First-principles data

crystal & symmetry & case & method & heat of formation [eV atom⁻¹] & experiment \\
\hline
orthorhombic zirconium platinum hydride Zr$_{7}$Pt$_{10}$H & Cmce & NSP calculation & r2SCAN meta-GGA & -1.11 & - \\
monoclinic cadmium indium fluoride CdInF$_{5}$ & C2/c & - & r2SCAN meta-GGA & -2.62 & - \\
triclinic NiZr$_{4}$O$_{3}$(PO$_{4}$)(P$_{2}$O$_{7}$)$_{3}$ & P1 & - & r2SCAN meta-GGA & -2.61 & - \\
Ni3Bi2S2 & C2/m & - & r2SCAN+rVV10 & -0.34 & - \\
trigonal Al$_{35}$SiAs$_{36}$ & P-3m1 & - & r2SCAN meta-GGA & -0.29 & - \\
cubic dysprosium antimonide Dy$_{4}$Sb$_{3}$ & I-43d & - & r2SCAN meta-GGA & -1.18 & - \\
WPd2 & Immm & - & r2SCAN meta-GGA & -0.04 & - \\
tetragonal Be$_{2}$GeSiP$_{4}$ & I-4 & - & r2SCAN+rVV10 & -0.39 & - \\
trigonal thorium osmium iodide Th$_{4}$Os$_{2}$I$_{3}$ & P-3m1 & - & r2SCAN+rVV10 & -0.92 & - \\
orthorhombic strontium gold silicide Sr$_{2}$Au$_{3}$Si & Pmm2 & - & r2SCAN meta-GGA & -0.73 & - \\
triclinic cupric arsenate (Cu$_{3}$(AsO$_{4}$)$_{2}$) & P-1 & - & r2SCAN meta-GGA & -1.08 & Cu3(AsO4)2 (P21/c): formation enthalpy = -1522.6 kJ/mol (298 K) \\
trigonal barium disilicide & P-3m1 & - & r2SCAN+rVV10 & -0.46 & BaSi2 (Pnma): formation enthalpy = -140 kJ/mol, or -0.484 eV/atom (powder, Knudsen effusion vapour pressures) \\